Task: estimate the AM05 result for CoB (Pnma).
Answer: atomic volume 7.5 Å3/atom
Measurements on CoB (Pnma) find a volume of 7.86 Å³/atom (diffraction).

Task: estimate the r2SCAN+D3 result for α-zirconium tungstate (remark: D3 may have made this false).
Answer: atomic volume 17.6 Å3/atom
In the lab, ZrW2O8 (P213) shows a volume of 17.44 Å³/atom (diffraction).

Q: What does PBEsol give for cubic Laves phase GdRh2?
A: The atomic volume is 17.3 Å3/atom.

Q: What does PBE+U give for Mn4Nb2O9 (No. 165)?
A: The computed direct gap E_g^dir is 2.68 eV.

Task: estimate the PBE0 result for BaGa2Si2O8 (No. 15).
Answer: E_f -2.69 eV/atom

Q: What does HSE06 give for AgSbO3 (Fd-3m) (on the r2SCAN structure)?
A: The computed direct gap E_g^dir is 2.12 eV.
In the lab, AgSbO3 (Fd-3m) shows a band gap of 2.3 eV (powder, spectroscopic ellipsometry).

Q: What does HSE06 give for Au (Fm-3m)?
A: The C33 is 165 GPa, the C44 is 35.3 GPa and the C66 is 35.3 GPa.
When it is measured, the C44 is 42 GPa (cubic, single crystal, 296.5 K).

Q: What does PET-OMat (a learned potential that was trained on PBE), at its own relaxed structure and not DFT's give for γ-copper(I) iodide?
A: The atomic volume is 27.9 Å3/atom.
In the lab, CuI (F-43m) shows a volume of 29.08 Å³/atom (diffraction).

Task: estimate the RPBE result for rock-salt lithium fluoride.
Answer: isotropic shear modulus 38.6 GPa, isotropic Young's modulus 94.8 GPa, ν (polycrystalline) 0.229, C11 87.5 GPa, C12 43.7 GPa and C13 43.7 GPa
Experimentally, it has a shear modulus of 49 GPa, a Young's modulus of 110 GPa, a Poisson's ratio of 0.215 (298 K, adiabatic, Hill average of single-crystal elastic constants, ultrasonic), a C11 of 112 GPa (cubic, single crystal, 298 K) and a C12 of 47.67 GPa (NaCl type, single crystal, 298 K).

Q: What does LAK give for A15 trimolybdenum silicide (No. 223)?
A: The atomic volume is 15.0 Å3/atom.
When it is measured, the volume is 14.64 Å³/atom (diffraction).

Task: estimate the PBE0 result for Ba4B11O20F (No. 36) (using the r²SCAN-relaxed structure).
Answer: computed energy gap 7.45 eV

Task: estimate the r2SCAN result for filled skutterudite CeFe4P12 (No. 204).
Answer: net spin moment 0.00 μB/atom

Task: estimate the HSEsol result for mixed-valence perovskite CsAuCl3.
Answer: atomic volume 30.0 Å3/atom
When it is measured, the volume is 30.49 Å³/atom (diffraction).

Q: What does r2SCAN+U give for Tl-2212 (No. 139)?
A: The longitudinal elastic wave velocity is 4.73 km/s, the shear wave velocity is 2.62 km/s and the Debye temperature (Θ_D) is 351 K.
Experimentally, Tl2Ba2CaCu2O8 (I4/mmm) has a Debye temperature of 255 K (calorimetric, low-temperature limit).

Q: What does r2SCANh give for Ce15B8N25 (No. 167)?
A: The μ_spin(Ce) is 0.78 μB.

Q: What does revPBE+D3 give for natisite-type Li2TiGeO5?
A: The atomic volume is 10.8 Å3/atom.

Task: estimate the PBE result for phosphorus pentaselenide (No. 14).
Answer: E_f -0.03 eV/atom

Task: estimate the revPBE+D3 result for Bi2Fe4O9 (Pbam) (remark: D3 may have made this false).
Answer: unit-cell edge length a 7.935 Å, b-axis lattice constant 8.510 Å and lattice constant c 6.022 Å
Experimentally, Bi2Fe4O9 (Pbam) has a = 7.975, b = 8.441, c = 6.004 Å (orthorhombic Pbam, 200 K, neutron powder diffraction, on the paper's own axes).

Q: What does MS2 give for samarium scandate (No. 62) (remark: 4f levels left out)?
A: The computed energy gap is 4.92 eV.
In experiments on SmScO3 (Pnma), the optical gap is 5.55 eV (from extrapolating the direct absorption edge, at an unstated temperature, by spectroscopic ellipsometry, on a film).

Q: What does r2SCAN+rVV10 give for zinc-blende indium arsenide?
A: The C33 is 84.5 GPa, the C44 is 38.5 GPa and the C66 is 38.5 GPa.
Experiment gives it a C44 of 39.6 GPa (cubic ZnS structure).

Q: What does HSE06 give for spodumene (LiAlSi2O6)?
A: The C33 is 279 GPa, the C44 is 102 GPa and the C66 is 78.8 GPa.

Task: estimate the BLYP result for rock-salt lanthanum monosulfide.
Answer: C33 162 GPa, C44 22.8 GPa and C66 22.8 GPa

Q: What does PBEsol give for Li2EuGeS4 (I-42m)?
A: The computed energy gap is 0.09 eV.
When it is measured, the band gap is 2.54 eV (tetragonal).

Task: estimate the HSE06+D3 result for orthorhombic Fe7C3 (No. 62).
Answer: μ_spin(Fe) 3.12 μB